DFT results

C2Mo3P4Ti3 in P-3m1
functional: vdW-DF-C09
remark: doubtful: it includes the strain energy of another functional's geometry
formation enthalpy: -0.69 eV atom⁻¹

HfSnSi2O8 in I-4m2
functional: SevenNet-0 (machine-learned potential)
bulk elastic modulus: 202 GPa

NbCrN in P4/nmm
functional: rev-vdW-DF2
cell volume per atom: 11.2 A^3/atom
measured: volume 11.36 Å³/atom (diffraction)

AlCNb2 MAX phase
functional: DFT-PBE
cell volume per atom: 14.8 A^3/atom

H2OSn2 in C2/m
functional: DFT (LDA)
remark: doubtful: it includes the strain energy of another functional's geometry
formation enthalpy: -0.40 eV atom⁻¹

BaCaZrTiO6 in F-43m, on the lattice of SrCaZrTiO6
functional: DFT-PBEsol
theoretical minimum vertical band gap: 2.440 eV

cassiterite (tin(IV) oxide), +3% biaxial strain in the (001) plane
functional: DFT-PBEsol
theoretical VBM–CBM gap: 0.87 eV
measured: SnO2 (P42/mnm): band gap 3.7 eV (n-type)

wurtzite AlP in P63mc, +3% uniaxial strain along [11-20]
functional: DFT-HSE06
theoretical VBM–CBM gap: 2.24 eV
measured: unstrained AlP (phase not stated): band gap 2.45 eV (approximate)

CdMg2O6W in Imm2
functional: HSE06@PBE
theoretical VBM–CBM gap: 3.44 eV

Sc5In2N7 in Immm, -0.8% uniaxial strain along [100]
functional: DFT-PBEsol
cell volume per atom: 11.5 A^3/atom

ZrC (zirconium(IV) carbide) in Fm-3m, on the lattice of TaC
functional: DFT-PBE
remark: doubtful; without LO-TO splitting
ω_max(Γ): 549 1/cm

AlLu2O6Y in I4/m
functional: DFT-PBEsol
D_calc: 7.909 g cm⁻³
average nearest-neighbor distance ⟨d_NN⟩: 1.986 Å
lattice constant a: 5.518 Å
unit-cell parameter c: 7.750 Å
average Y-site bond length (6 nearest neighbors): 2.155 Å